Simulation summary

- As1 Ca4 Cs4 P1 Sb2 (space group No. 39), pressurized to 1.5 GPa: DFT-r2SCAN conduction-band effective mass 0.50 m_e
- Br1 Cs1 F6 (space group No. 166): DFT-r2SCAN (remark: doubtful) conduction-band effective mass 1.94 m_e
- O3 Sb2 (space group No. 114): vdW-DF-cx conduction-band effective mass 0.45 m_e
- Bi2 O1 S2 (space group No. 129), biaxial ε∥ = -0.75%, (001) plane: rev-vdW-DF2 conduction-band effective mass 0.22 m_e
- Br1 I1 O1 Sc2 (space group No. 12): r2SCAN+D3(BJ) (remark: doubtful: the gap is so narrow that the bands may be inverted) conduction-band effective mass 1.42 m_e
- HgTl2PbBr4 (space group C2/m), -0.5% biaxial strain in the (100) plane: WC conduction-band effective mass 0.31 m_e
- Cs1 I1 O3 (space group No. 160): DFT-r2SCAN (remark: doubtful: two programs disagree under PBEsol) conduction-band effective mass 0.62 m_e
- chalcostibite CuSbS2 (space group No. 62), pressurized to 4.5 GPa: DFT-PBEsol (remark: doubtful: the result may have an error that comes from the set-up or the analysis) conduction-band effective mass 0.34 m_e
- Ag2 Cd1 Se3 Si1 Te1 (space group No. 8), pressurized to 0.5 GPa: DFT-HSE06 conduction-band effective mass 0.13 m_e
- cesium mercury selenide Cs2HgSe2 (space group No. 12): r2SCAN+D4 conduction-band effective mass 0.41 m_e
- Al1 Cd2 N1 S2 (space group No. 36): DFT-r2SCAN conduction-band effective mass 0.21 m_e
- Bi2 O5 S1 (space group No. 1), pressurized to 7.5 GPa: DFT-r2SCAN conduction-band effective mass 0.53 m_e
- Ag1 S2 Sb1 (space group No. 62), +1% biaxial strain in (010), no Poisson relaxation: DFT-HSE06 conduction-band effective mass 0.37 m_e
- calcium indium telluride CaIn2Te4 (space group No. 97), biaxial ε∥ = -4.5%, (001) plane: DFT-r2SCAN conduction-band effective mass 0.28 m_e
- CuAu-ordered InGaP2, biaxial ε∥ = -1.2%, (001) plane: DFT (LDA) conduction-band effective mass 0.07 m_e [experimental value: InGaP2 (alloy, F-43m): electron mass 0.092 m_e (film, optically detected cyclotron resonance)]
- zinc scandium tin nitride ZnSc2SnN4 (space group No. 6): DFT-PBEsol conduction-band effective mass 0.18 m_e